* Re2S2SeTe [P3m1]: DFT-PBE density of states within about 0.4 eV of the Fermi energy 0.805 states/eV per atom, near-EF spin polarization 5.81 %, max. atomic spin moment ms 0.439 Bohr magnetons
* rhombohedral Cd2SSe [R3m, #160], -3% biaxial strain in the (0001) plane: DFT-PBEsol ΔE vs. the undeformed cell 14.72 meV/atom, average in-plane stress (tensile positive) -2.838 GPa
* Ti3C2 [R3m], +2% biaxial strain in the (0001) plane: GFN1-xTB (tight binding) volume per atom 11.9 Å³/atom
* β-trisilicon tetranitride: DFT-PBEsol lowest optical-branch frequency at the BZ center (negative for an imaginary mode) 174.3 1/cm, mean clamped-ion dielectric constant 4.307, zero-frequency electronic refractive index (directional average) 2.075, birefringence (ne − no) 0.019 [experiment: electronic permittivity 4, refractive index 2.02 (β, single crystal, at 589 nm, in the basal plane, immersion)]
* trigonal Cu2Co3 intermetallic [P-3m1, #164]: EAM (force field) volume per atom 12.9 Å³/atom
* trigonal barium strontium zirconium oxide (BaSr2Zr3O9) [P-3m1, #164]: DFT-PBEsol computed bandgap 3.17 eV
* trigonal In3P2As [P3m1, #156]: DFT-PBEsol bulk modulus B 62 GPa
* trigonal lithium germanide (Li13Ge5) [P-3m1, #164]: PET-OMAD-S (machine-learned potential) volume per atom 14.6 Å³/atom
* TaVSe5 [I4mm]: DFT-PBE density of states within about 0.2 eV of the Fermi energy 0.565 states/eV per atom, near-EF spin polarization 26.20 %, max. atomic spin moment ms 0.789 Bohr magnetons
* monoclinic iridium platinum nickel silicide (IrPt2NiSi4) [Pm, #6]: MACE-MPA-0 (machine-learned potential) volume per atom 14.3 Å³/atom
* trigonal lanthanum oxyselenide [P-3m1, #164], -2% uniaxial strain along [0001]: DFT (LDA) computed minimum vertical band gap 2.558 eV
* monoclinic Sn4S3Se5 [Cm, #8], -4.5% biaxial strain in the (010) plane, other dimensions held: HSE06@PBE computed bandgap 0.83 eV
* argutite (germanium(IV) oxide): DFT (LDA) computed minimum vertical band gap 1.285 eV [experiment: band gap 4.68 eV (rutile)]
* monoclinic Si2GeO6 [C2, #5], -0.8% biaxial strain in the (010) plane: HSE06@PBE computed bandgap 6.51 eV
* rhombohedral iron indium oxide (Fe3InO6) [R3, #146]: PET-OMat-S (machine-learned potential) (remark: without LO-TO splitting) highest phonon wavenumber at q = 0 (without LO–TO splitting) 613 1/cm
* titanium(IV) oxide(B), +2.4% biaxial strain in the (010) plane: GLLB-SC computed bandgap 5.02 eV [experiment: TiO2 (TiO2 (B), C2/m): band gap 3.0 eV (n-type)]
* hexagonal InGaO3, +1.5% uniaxial strain along [0001]: DFT-PBEsol ΔE vs. the undeformed cell 1.359 meV/atom, stress along the uniaxial loading direction (positive for tension) 2.951 GPa
* tetragonal FeMnNi intermetallic [I4mm, #107]: PET-OMat-S (machine-learned potential) (remark: not the ground state; without LO-TO splitting) highest phonon wavenumber at q = 0 (without LO–TO splitting) 247 1/cm
* Pb2ZrHfO6 [P4mm]: DFT-PBEsol computed bandgap 2.16 eV
* tetragonal Hf2VSiO8 [P-4m2, #115], at 1.5 GPa: MACE-MPA-0 (machine-learned potential) volume per atom 10.3 Å³/atom
* rhombohedral ScLaBiAlO6 [R3, #146]: SevenNet-l3i5 (machine-learned potential) volume per atom 12.5 Å³/atom
* GaAlSb2 [R3m], -1% biaxial strain in the (0001) plane: PET-MAD-S 1.6 (machine-learned potential) volume per atom 28.8 Å³/atom
* PtCo3Ti2Si2 [Pm]: DFT-r2SCAN computed bandgap 0.00 eV
* tetragonal cadmium aluminum telluride (CdAl2Te4) [I-4, #82], at 4 GPa: DFT-r2SCAN electron effective mass 0.28 mₑ